With r2SCAN, we obtain for HfSiO4 (P21/m) (on the lattice of HfTiO4) a calculated minimum direct band gap of 4.668 eV. As measured, ZrO2 (tetragonal, P42/nmc) has a smallest direct gap of 5.87 eV (film, nanostructure, 5 nm layers in Al2O3 nanolaminate, Al2O3 absorption subtracted, optical transmission and reflection). Calculations on t-zirconia (+3.6% (001) biaxial strain, out-of-plane dimension fixed) with HSE06@PBE yield a calculated minimum direct band gap of 5.568 eV. In the lab, MgZnO2 (alloy, P63mc) shows a band gap of 4.5 eV (film). Calculations on MgZnO2 (Ima2) (+1.5% uniaxial strain along [010]) with HSE06@PBE yield a calculated minimum direct band gap of 3.553 eV. Experiment gives Ga0.2Al0.8Sb (alloy, F-43m) a band gap of 1.49 eV (300 K, cast ingot, p-type 8.6e17 to 2.8e18 cm-3, optical). With PBE0@PBE, we obtain for ordered Ga0.2Al0.8Sb (Cm, no. 8) a calculated minimum direct band gap of 2.097 eV. Calculations on NaLiCu2Se2 (P4mm) with HSE06 yield a calculated minimum direct band gap of 1.530 eV. Calculations on ordered Cd0.5Hg0.5Se (P-4m2, no. 115) with PBE0 yield a calculated minimum direct band gap of 1.196 eV. Experimentally, In0.5Ga0.5N (alloy, wurtzite, P63mc) has a band gap of 1.75 eV (film, 295 K, optical absorption). Calculations on ordered In0.5Ga0.5N (P3m1, no. 156) with PBE yield a calculated minimum direct band gap of 0.199 eV. With PBE0, we obtain for ordered Ge0.5Sn0.5O2 (Cmmm, no. 65) a calculated minimum direct band gap of 3.189 eV. With rVV10, we obtain for ordered Sn0.625Ge0.375O (Cm, no. 8) a calculated minimum direct band gap of 1.547 eV. Calculations on ordered CdSe0.5S0.5 (Pmn21, no. 31) ((001)-plane biaxial strain: +1%) with HSE06@PBE yield a calculated minimum direct band gap of 1.460 eV. Calculations on InAlO3 (R32, no. 155) with PBE0@PBE yield a calculated minimum direct band gap of 4.910 eV. Calculations on In2B3N5 (Fmm2, no. 42) (under an applied pressure of 1 GPa) with rev-vdW-DF2 yield a calculated minimum direct band gap of 2.433 eV. Experiment gives CsI (Pm-3m) a band gap of 6.14 eV (at 9 K, by three-photon spectroscopy, on a single crystal). Calculations on CsCl-type CsI (Pm-3m) (at 4.5 GPa) with GW (G0W0 from LDA) yield a calculated minimum direct band gap of 5.625 eV. With WC, we obtain for ordered In0.25Ga0.375Al0.375N (Pm, no. 6) a calculated minimum direct band gap of 1.005 eV. Calculations on BiSb3Se4Te2 (Pm, no. 6) (+2.4% (001) biaxial strain, out-of-plane dimension fixed) with PBE+D3 yield a calculated minimum direct band gap of 0.387 eV. Calculations on PbSnSeTe (R3m, no. 160) with PBEsol (remark: doubtful: the gap is so narrow that the bands may be crossed or inverted) yield a calculated minimum direct band gap of 0.094 eV. Calculations on Ba3ZrSn2O9 (P-3m1) with HSE06 yield a calculated minimum direct band gap of 4.861 eV. With PBE, we obtain for Ba4Ti3O10 (Cmce, no. 64) (under an applied pressure of 9 GPa) a calculated minimum direct band gap of 1.965 eV. Measurements on Sn3N4 (Fd-3m) find a band gap of 1.55 eV (γ, spinel). Calculations on spinel tin nitride with revPBE yield a calculated minimum direct band gap of 0.191 eV. Measurements on LaNbO4 (monoclinic fergusonite, C2/c) at ambient pressure find a band gap of 4.35 eV (powder, UV-vis diffuse reflectance). Calculations on LaNbO4 (lanthanum niobate) (Cmmm, no. 65) (under an applied pressure of 1.5 GPa) with HSE06@PBE yield a calculated minimum direct band gap of 4.578 eV. Calculations on Pd3Nb2S8 (Pbam, no. 55) ((001)-plane biaxial strain: -0.75%) with r2SCANh yield a calculated minimum direct band gap of 1.489 eV. Calculations on Sc3InGaN5 (I4mm) (-1% uniaxial strain along [001]) with PBEsol yield a calculated minimum direct band gap of 0.411 eV. With GW (G0W0 from PBE), we obtain for HfSSe (P3m1, no. 156) (uniaxial strain ∥ [11-20]: +1%) a calculated minimum direct band gap of 2.450 eV. As measured, MoO3 (orthorhombic alpha-MoO3, Pnma) has a smallest direct gap of 3.2 eV (nanostructure, diffuse reflectance spectroscopy). With HSE06@PBE, we obtain for molybdenum trioxide-II a calculated minimum direct band gap of 4.276 eV.